{"formula": "Ni7Si4", "sg": "P-6m2, hexagonal", "case": "Ga-for-Si substitution (Ga_Si) (11-fold site), doped with 8.33% gallium", "xc": "DFT-PBEsol", "lattice constant a [Å]": 3.835, "lattice constant c [Å]": 9.700, "mean distance from the doped site to its 11 nearest neighbours [Å]": 2.470, "change in volume per atom [%]": 0.761}
{"formula": "LaAu", "sg": "Pm-3m, cubic", "xc": "DFT-PBEsol", "lattice constant a [Å]": 3.715, "density [g/cm³]": 10.88, "mean distance to the nearest neighbour [Å]": 3.217, "shortest distance between two atoms [Å]": 3.217}
{"formula": "ordered Ba0.5Sr0.5TiO3", "sg": "Amm2, orthorhombic", "case": "N-for-O substitution (N_O) (site 3 of 3), doped with 8.33% nitrogen", "xc": "DFT-PBEsol", "lattice constant a [Å]": 7.920, "lattice constant b [Å]": 5.592, "lattice constant c [Å]": 5.600, "mean distance from the doped site to its 2 nearest neighbours [Å]": 1.955, "change in volume per atom [%]": 0.678}
{"formula": "HfTi3Si8", "sg": "C222", "case": "Zr substituting for Ti (site 2 of 2), 1 in 6", "xc": "DFT (LDA)", "lattice constant a [Å]": 8.278, "lattice constant b [Å]": 8.601, "lattice constant c [Å]": 4.828, "mean distance from the doped site to its 10 nearest neighbours [Å]": 2.748, "change in volume per atom [%]": 2.155}
{"formula": "TaWTe4", "sg": "P-6m2", "case": "I substituting for Te (next to 3 W), 25% I", "xc": "rev-vdW-DF2", "lattice constant a [Å]": 3.619, "lattice constant c [Å]": 13.77, "mean distance from the doped site to its 3 nearest neighbours [Å]": 2.826, "change in volume per atom [%]": -0.644}
{"formula": "ordered Sn0.5Ge0.5", "sg": "P-3m1, trigonal", "xc": "DFT-PBEsol", "lattice constant a [Å]": 4.285, "lattice constant c [Å]": 7.205, "density [g/cm³]": 5.548, "mean distance to the nearest neighbour [Å]": 2.612, "shortest distance between two atoms other than H [Å]": 2.573}
{"formula": "RuNiCu3", "sg": "I4mm, tetragonal", "xc": "DFT-PBEsol", "lattice constant a [Å]": 2.519, "lattice constant c [Å]": 18.31, "density [g/cm³]": 10.01, "mean distance to the nearest neighbour [Å]": 2.493, "shortest distance between two atoms [Å]": 2.467}
{"formula": "AsP", "sg": "P21", "xc": "PBE+D3(BJ)", "lattice constant a [Å]": 3.570, "lattice constant b [Å]": 4.173, "lattice constant c [Å]": 5.566, "density [g/cm³]": 4.473, "mean distance to the nearest neighbour [Å]": 2.368, "mean distance from As to its 3 nearest neighbours [Å]": 2.380}
{"formula": "chalcopyrite-type LiPN2", "xc": "DFT-PBE", "lattice constant a [Å]": 4.560, "lattice constant c [Å]": 7.322, "experimental value": "a = 4.575, c = 7.118 Å"}
{"formula": "NbMoN2", "sg": "P-3m1, trigonal", "xc": "DFT-PBEsol", "lattice constant a [Å]": 2.932, "lattice constant c [Å]": 10.90}
{"formula": "HfB2", "sg": "Cmmm", "xc": "DFT-PBE", "lattice constant a [Å]": 3.147, "lattice constant b [Å]": 5.452, "lattice constant c [Å]": 3.495, "density [g/cm³]": 11.09, "mean distance to the nearest neighbour [Å]": 2.051, "mean distance from Hf to its 12 nearest neighbours [Å]": 2.521, "experimental value": "HfB2 (P6/mmm): density = 11.2 g/cm³ (ceramic, bulk density)"}
{"formula": "ordered W0.75Mo0.25Te2", "sg": "Pm, monoclinic", "xc": "PBE+D3(BJ)", "lattice constant a [Å]": 6.273, "lattice constant b [Å]": 3.485, "lattice constant c [Å]": 13.54, "density [g/cm³]": 9.359, "mean distance to the nearest neighbour [Å]": 2.743, "β of the conventional cell [°]": 91.45}
{"formula": "LaNi2P2", "sg": "I4/mmm, tetragonal", "case": "Pt-for-Ni substitution (Pt_Ni), 1 out of 10", "xc": "DFT-PBE", "lattice constant a [Å]": 4.034, "lattice constant c [Å]": 9.709, "mean distance from the doped site to its 4 nearest neighbours [Å]": 2.440, "change in volume per atom [%]": 1.753}
{"formula": "B2 iron rhodium", "sg": "Pm-3m, cubic", "case": "Ir-for-Rh substitution (Ir_Rh), 1 out of 16", "xc": "DFT-PBEsol", "lattice constant a [Å]": 2.965, "mean distance from the doped site to its 8 nearest neighbours [Å]": 2.565, "change in volume per atom [%]": 0.215}
{"formula": "PtNiSi2", "sg": "Pmc21, orthorhombic", "xc": "DFT-PBEsol", "lattice constant a [Å]": 3.448, "lattice constant b [Å]": 5.781, "lattice constant c [Å]": 5.346, "density [g/cm³]": 9.659, "mean distance to the nearest neighbour [Å]": 2.317, "shortest distance between two atoms [Å]": 2.295}
{"formula": "FeSb2 (iron diantimonide)", "sg": "Pnnm, orthorhombic", "xc": "DFT-PBEsol", "lattice constant a [Å]": 5.775, "lattice constant b [Å]": 6.428, "lattice constant c [Å]": 3.118, "density [g/cm³]": 8.588, "mean distance to the nearest neighbour [Å]": 2.525, "shortest distance between two atoms [Å]": 2.525, "experimental value": "a = 5.825, b = 6.531, c = 3.195 Å (marcasite, X-ray diffraction, on the paper's own axes), density = 8.16 g/cm³ (loellingite, 298 K)"}
{"formula": "NiCo2Si6", "sg": "Immm, orthorhombic", "xc": "DFT-PBEsol", "lattice constant a [Å]": 3.765, "lattice constant b [Å]": 5.326, "lattice constant c [Å]": 11.28, "density [g/cm³]": 5.064, "mean distance to the nearest neighbour [Å]": 2.296, "shortest distance between two atoms [Å]": 2.290}
{"formula": "Cu6GaSn", "sg": "P-6m2", "xc": "DFT-r2SCAN", "lattice constant a [Å]": 5.353, "lattice constant c [Å]": 4.231, "density [g/cm³]": 9.012, "mean distance to the nearest neighbour [Å]": 2.580, "mean distance from Cu to its 12 nearest neighbours [Å]": 2.644}
{"formula": "ordered GaSe0.75S0.25", "sg": "P3m1, trigonal", "xc": "PBE+D3(BJ)", "lattice constant a [Å]": 3.729, "lattice constant c [Å]": 15.71}
{"formula": "RuO2 (ruthenium dioxide)", "sg": "P42/mnm, tetragonal", "case": "N-for-O substitution (N_O), 1 out of 16", "xc": "DFT-r2SCAN", "lattice constant a [Å]": 4.520, "lattice constant c [Å]": 3.063, "mean distance from the doped site to its 3 nearest neighbours [Å]": 1.887, "change in volume per atom [%]": 0.365}
{"formula": "ordered Ga0.5Al0.5Sb", "sg": "P-4m2, tetragonal", "xc": "DFT-PBE", "lattice constant a [Å]": 4.404, "lattice constant c [Å]": 6.215}
{"formula": "Ga2AlN3", "sg": "I-4m2", "case": "Ge substituting for N (next to 4 Ga), 1 in 15", "xc": "DFT-PBEsol", "lattice constant a [Å]": 3.227, "lattice constant c [Å]": 13.41, "mean distance from the doped site to its 4 nearest neighbours [Å]": 2.279, "change in volume per atom [%]": 5.240}
{"formula": "Zr2CS MAX phase", "sg": "P63/mmc", "case": "N substituting for S, 1 in 8", "xc": "DFT-r2SCAN", "lattice constant a [Å]": 3.413, "lattice constant c [Å]": 12.04, "mean distance from the doped site to its 6 nearest neighbours [Å]": 2.528, "change in volume per atom [%]": -2.153}
{"formula": "ordered Zn0.8Cd0.2S", "sg": "I-4m2, tetragonal", "case": "Li-for-Zn substitution (Li_Zn) (site 1 of 2), doped with 25% lithium", "xc": "DFT-PBEsol", "lattice constant a [Å]": 3.749, "lattice constant c [Å]": 29.07, "mean distance from the doped site to its 4 nearest neighbours [Å]": 2.438, "change in volume per atom [%]": 0.719}
{"formula": "ZrAlB4", "sg": "Pmmm", "case": "V substituting for Zr, under +1% of biaxial strain in the (001) plane ({10-10} on the underlying hexagonal axes), 1 in 4", "xc": "DFT-PBE", "lattice constant a [Å]": 3.143, "lattice constant b [Å]": 3.458, "lattice constant c [Å]": 5.250, "mean distance from the doped site to its 12 nearest neighbours [Å]": 2.458, "change in volume per atom [%]": -0.938}
{"formula": "Nb2V2CN3", "sg": "Cm, monoclinic", "xc": "DFT-PBE", "lattice constant a [Å]": 10.11, "lattice constant b [Å]": 3.057, "lattice constant c [Å]": 5.291, "density [g/cm³]": 7.054, "mean distance to the nearest neighbour [Å]": 2.056, "β of the conventional cell [°]": 100.4}
{"formula": "ordered Al0.25Ga0.75P", "sg": "P-42m, tetragonal", "case": "Si-for-Ga substitution (Si_Ga) (site 1 of 2), 8.33% Si-doped, under +2.4% (001) epitaxial strain", "xc": "DFT-PBEsol", "lattice constant a [Å]": 5.576, "lattice constant c [Å]": 5.243, "mean distance from the doped site to its 4 nearest neighbours [Å]": 2.294, "change in volume per atom [%]": -1.416}
{"formula": "zinc-blende gallium phosphide", "sg": "F-43m, cubic", "xc": "DFT-r2SCAN", "lattice constant a [Å]": 5.449, "experimental value": "a = 5.45 Å (cubic, 298 K)"}
{"formula": "ordered Ge0.5Si2.5N4", "sg": "R-3m, rhombohedral", "xc": "DFT-PBEsol", "lattice constant a [Å]": 5.542, "lattice constant c [Å]": 13.64}
{"formula": "ordered W0.75Mo0.25S0.25Se1.75", "sg": "P3m1, trigonal", "xc": "PBE+D3(BJ)", "lattice constant a [Å]": 3.260, "lattice constant c [Å]": 25.36}
{"formula": "TiTa2Nb2N5", "sg": "C2/m, monoclinic", "case": "O-for-N substitution (O_N) (next to 2 Nb, 3 Ta and 1 Ti), doped with 5% oxygen", "xc": "DFT-PBEsol", "lattice constant a [Å]": 9.765, "lattice constant b [Å]": 4.317, "lattice constant c [Å]": 6.883, "mean distance from the doped site to its 6 nearest neighbours [Å]": 2.325, "change in volume per atom [%]": 0.376}
{"formula": "BiSb3Se4Te2", "case": "nanosheet", "xc": "DFT-PBE", "lattice constant a [Å]": 4.167, "lattice constant b [Å]": 7.249, "mean distance to the nearest neighbour [Å]": 2.848, "height between the outermost atoms [Å]": 7.252, "mean distance from Se to its 3 nearest neighbours [Å]": 2.846}